Task: estimate the r2SCAN+rVV10 result for InAlF4 [P4/mbm].
Answer: volume 13 Å³ per atom

Experiment gives CuO (C2/c) a volume of 9.85 Å³/atom (diffraction).
Task: estimate the r2SCAN+U result for tenorite (CuO).
Answer: volume 11 Å³ per atom

In the lab, PdF4 (Fdd2) shows a volume of 12.57 Å³/atom (diffraction).
Q: What does r²SCAN give for PdF4 [R-3]?
A: The volume is 13 Å³ per atom.

Q: What does r²SCAN give for Ta3Si [P42/n]?
A: The volume is 17 Å³ per atom.

Task: estimate the r²SCAN result for Mn$_{2}$FeIr [P4/mmm, #123].
Answer: volume 13 Å³ per atom

Task: estimate the r²SCAN result for CuGeC [P$\bar{3}$m1, #164].
Answer: volume 13 Å³ per atom

Task: estimate the r2SCAN+rVV10 result for BeGa2Te2 [I-4m2].
Answer: volume 24 Å³ per atom

Task: estimate the r2SCAN+rVV10 result for MgSn$_{3}$As$_{2}$Br$_{2}$ [R$\bar{3}$m, #166].
Answer: volume 27 Å³ per atom